Computed values

Experiment gives Ga0.25Al0.75N (alloy, wurtzite, P63mc) a band gap of 5.25 eV (film, 300 K, deep-UV photoluminescence). With PBE+D3(BJ), we obtain for ordered Ga₀.₂₅Al₀.₇₅N (P-4m2) a calculated band gap of 3.26 eV. With PBEsol, we obtain for Ga₂AlP₃ (P3m1) a lowest optical phonon at the zone centre (negative if imaginary) of 70.55 cm⁻¹, a mean lattice thermal conductivity at 300 K of 49.77 W/(m K), a lattice thermal conductivity across the c axis at 300 K of 54.61 W/(m K), a lattice thermal conductivity along the c axis at 300 K of 40.08 W/(m K) and a mean lattice thermal conductivity at 300 K with a single isotope of each element of 51.34 W/(m K). With r2SCAN, we obtain for TaRhAl₂ (P4/mmm) a lowest optical phonon at the zone centre (negative if imaginary) of 110.7 cm⁻¹, a resistivity from phonons at 300 K (in the basal plane) of 14.11 μΩ cm, a resistivity from phonons at 300 K (along c) of 26.71 μΩ cm, an electron-phonon coupling constant λ of 0.419 and an electrons' mean free path at 300 K of 7.390 nm. Calculations on MgZnO2 (R3m) with revTPSS (remark: doubtful: it includes the strain energy of another functional's geometry) yield an energy of formation of -2.01 eV/atom. As measured, AgCd (Pm-3m) has a volume of 18.46 Å³/atom (diffraction). Calculations on AgCd (Pm-3m) with WC yield a volume of 18.1 Å³/atom. With PBEsol, we obtain for LiYSe₂ (R-3m) an elastic constant C33 of 68.79 GPa, an elastic constant C44 of 22.08 GPa, a Poisson's ratio (Hill average) of 0.243, a longitudinal speed of sound in a polycrystal of 4.191 km/s, a transverse speed of sound in a polycrystal of 2.442 km/s and an elastic Debye temperature of 286.8 K. With LDA, we obtain for LaZn₅ (P6/mmm) a density of states within about 0.2 eV of the Fermi level of 0.389 states/eV per atom. As measured, Cs2CdCl4 (I4/mmm) has a volume of 33.36 Å³/atom (diffraction). Calculations on K2NiF4-type Cs2CdCl4 (I4/mmm) with r2SCAN yield a volume of 33.9 Å³/atom. Experimentally, unstrained Al (Fm-3m) has a volume of 16.60 Å³/atom (diffraction). Calculations on Al (+0.5% equibiaxial strain in (110)) with r2SCAN (remark: doubtful: the k-mesh, or the interpolation on it, may be too coarse) yield a volume of 16.0 Å³/atom. Calculations on AuAg₂Sb (P3m1) with LDA yield an energy of formation of 0.17 eV/atom. In experiments on Nb (Im-3m), a = 3.3 Å (293 K, X-ray diffraction) and the density is 8.57 g/cm³ (bc cubic, 293 K). With PBEsol, we obtain for Nb a lattice constant a of 3.268 Å, a density of 8.839 g/cm³, a mean distance to the nearest neighbour of 2.830 Å and a mean distance from Nb to its 8 nearest neighbours of 2.830 Å. When CdS (P63mc) is measured, the longitudinal speed of sound is 4.5 km/s (300 K) and the Debye temperature is 219 K. When CdS (hexagonal, P63mc) is measured, the Poisson's ratio is 0.38 (polycrystal, 293 K). When CdS (hexagonal, point group 6mm, P63mc) is measured, the transverse speed of sound is 1800 m/s (single crystal, shear mode). With LDA, we obtain for zinc-blende CdS (F-43m) a Poisson's ratio (Hill average) of 0.376, a longitudinal speed of sound in a polycrystal of 4.295 km/s, a transverse speed of sound in a polycrystal of 1.912 km/s and an elastic Debye temperature of 222.4 K. With PBE, we obtain for VN (P-6m2) (lattice parameters set to TaN values) (remark: doubtful) a density of states within about 0.2 eV of the Fermi level of 0.197 states/eV per atom. As measured, LaTe (Fm-3m) has a volume of 32.91 Å³/atom (diffraction). With r2SCAN, we obtain for rock-salt LaTe a volume of 34.2 Å³/atom. Calculations on wurtzite GeC (P63mc) (at 1.5 GPa) with TPSS yield a volume of 11.8 Å³/atom. With LDA, we obtain for Ba₂Mg₄SbAs₃ (Cm) an energy of formation of -0.93 eV/atom. With PBEsol, we obtain for InBSbP (P3m1) an energy of formation of -0.02 eV/atom. Calculations on NiRhAl₂ (P4/mmm) with r2SCAN (remark: without LO-TO splitting) yield a top optical phonon of 408 cm-1. Calculations on TiTa₂NbC₄ (I-4m2) with r2SCAN yield a density of states within about 0.2 eV of the Fermi level of 0.305 states/eV per atom. Measurements on Zr (P63/mmc) at ambient pressure find a volume of 23.28 Å³/atom (diffraction). With PBEsol, we obtain for hexagonal close-packed Zr (at 4 gigapascals) a volume of 21.6 Å³/atom. Calculations on Hf₂TiC₂N (P-3m1) with r2SCAN yield an energy of formation of -1.41 eV/atom. Calculations on TiWTaAl (F-43m) with PET-OMAD-S (machine-learned potential) yield a lowest optical phonon at the zone centre (negative if imaginary) of 128.3 cm⁻¹. Calculations on Mg3ZnO4 (Pm-3m) with HSE06@PBE yield a calculated band gap of 4.21 eV. With PBE+D3(BJ), we obtain for wurtzite AlN (P63mc) (at 1.5 GPa) a hole mass (harmonic mean over directions) of 0.670 m_e. With LDA, we obtain for fcc Ca (Fm-3m) a density of states within about 0.2 eV of the Fermi level of 1.217 states/eV per atom and a mean Fermi velocity of 3.099 10⁵ m/s. With PBE, we obtain for Sn₃STe₂ (P-3m1) an energy of formation of -0.31 eV/atom. With PBEsol, we obtain for GaBP2 (P-4m2) (-0.5% biaxial strain in the (001) plane) a transverse speed of sound in a polycrystal of 4.681 km/s and an elastic Debye temperature of 620.3 K. Calculations on AlB₂N₃ (I-4m2) with LDA yield a volume of 7.1 Å³/atom. With PBE, we obtain for TaAl (Pm-3m) (remark: doubtful) a mean Fermi velocity of 4.558 10⁵ m/s. With PBEsol, we obtain for CaCu₅ (P6/mmm) a resistivity times mean free path, ρλ (along c) of 6.635 10⁻¹⁶ Ω m². With r2SCAN, we obtain for TaNbMo (P3m1) (remark: doubtful) a mean Fermi velocity of 5.042 10⁵ m/s. As measured, SnTe (rock salt, Fm-3m) has a density of 6383 kg/m³ (300 K). With PBEsol, we obtain for α-SnTe a density of 6.576 g/cm³, a mean distance to the nearest neighbour of 3.135 Å, a lattice constant a of 4.448 Å, a lattice constant c of 10.89 Å and a mean distance from the Sn site to its 6 nearest neighbours of 3.145 Å.